{"formula": "Ca3SiO", "sg": "Imma, orthorhombic", "case": "under biaxial strain of +1% in the (001) plane", "xc": "r2SCAN meta-GGA", "volume [Å³/atom]": 21.1, "expt.": "unstrained Ca3SiO (Pnma): volume = 20.98 Å³/atom (diffraction)"}
{"formula": "ZnGa2GeN4", "sg": "I-42m, tetragonal", "xc": "PET-MAD-S 1.6+D3(BJ) (machine-learned potential)", "volume [Å³/atom]": 11.2}
{"formula": "Cu2B2Te3S", "sg": "C2", "xc": "PET-OMat-S (machine-learned potential)", "volume [Å³/atom]": 19.7}
{"formula": "Ba4MgIn", "sg": "P4/mmm", "xc": "HSE06 hybrid DFT", "volume [Å³/atom]": 49.6}
{"formula": "ZrAuAl intermetallic", "sg": "P63/mmc, hexagonal", "case": "uniaxially strained by -3% along [11-20]", "xc": "r2SCAN meta-GGA", "volume [Å³/atom]": 18.3}
{"formula": "Y4ZrNbZn6", "sg": "C2/m", "xc": "SevenNet-l3i5 (machine-learned potential)", "volume [Å³/atom]": 20.8}
{"formula": "BaLaSi2", "sg": "Cmcm", "xc": "HISS", "volume [Å³/atom]": 29.0}
{"formula": "lutetium silver oxide (LuAgO)", "sg": "P4/nmm, tetragonal", "xc": "r2SCAN meta-GGA", "volume [Å³/atom]": 17.4}